WMoN2 (P-3m1, trigonal), +0.5% uniaxial strain along [0001] | optB88-vdW | theoretical band gap 0.00 eV
FeTaO4 (P21/c, monoclinic) | DFT (PBE) | shortest distance from Fe to its first shell of neighbours 2.033 Å | longest distance from Fe to its first shell of neighbours 2.065 Å
Ruddlesden-Popper Sr2SnO4 (I4/mmm, tetragonal), -1.5% biaxial strain in the (001) plane | DFT (PBE) | strain normal to the (001) plane 0.998 %
ilmenite-type MnSnO3 | SCAN | magnetic moment 0.00 μB/atom
CuZn5O6 (P3m1) | MACE-MPA-0 (machine-learned potential) (remark: without LO-TO splitting) | highest zone-center phonon 509 cm-1
alpha-LiBO2, at 6 GPa | HSE06@PBE | theoretical smallest direct gap 8.026 eV [measured: LiBO2 (P21/c) at ambient pressure: optical gap 7.56 eV (vacuum-UV transmission cutoff)]
Ni2CoPd (P4/mmm, tetragonal) | PW91 | density of states within about 0.2 eV of the Fermi level 1.155 states/eV per atom | mean Fermi velocity 2.966 10⁵ m/s | spin polarisation near the Fermi level -69.30 % | largest spin moment on one atom 1.845 μB
Ag3CuAl8 (C222, orthorhombic) | MACE-MPA-0 (machine-learned potential) | shear modulus (Hill average) 20.22 GPa | Young's modulus (Hill average) 56.24 GPa | Poisson's ratio (Hill average) 0.391 | longitudinal speed of sound in a polycrystal 4.822 km/s | transverse speed of sound in a polycrystal 2.040 km/s | elastic Debye temperature 266.1 K
chalcopyrite MgSiN2, -1.2% biaxial strain in the (001) plane | HSE06@PBE | theoretical smallest direct gap 5.045 eV [measured: MgSiN2 (Pna21): smallest direct gap 6.35 eV (film, optical transmittance)]
AlBN2 (P-62m, hexagonal) | rev-vdW-DF2 | volume 11.1 Å³/atom
K3Na3Bi2 (P-6m2, hexagonal) | PBE+rVV10L (remark: doubtful: it includes the strain energy of another functional's geometry) | formation energy -0.33 eV/atom
CuIn5Se8 (F-43m, cubic) | DFT-LDA | volume 24.2 Å³/atom
Ni6GaAl (P4/mmm, tetragonal), -2% biaxial strain in the (001) plane | PET-OMat-S (machine-learned potential) | energy relative to the unstrained cell 6.341 meV/atom | mean in-plane stress, positive in tension -4.755 GPa
ThMn12-type DyTiFe11 (Imm2, orthorhombic) | DFT (PBE) | formation energy -0.08 eV/atom
CoNiSi (P3m1, trigonal) | DFT (PBEsol) | formation energy -0.54 eV/atom
TaWMo4P6 (Pmm2, orthorhombic), -0.8% biaxial strain in the (010) plane | PET-MAD-S 1.6 (machine-learned potential) | energy relative to the unstrained cell 1.813 meV/atom | mean in-plane stress, positive in tension -2.544 GPa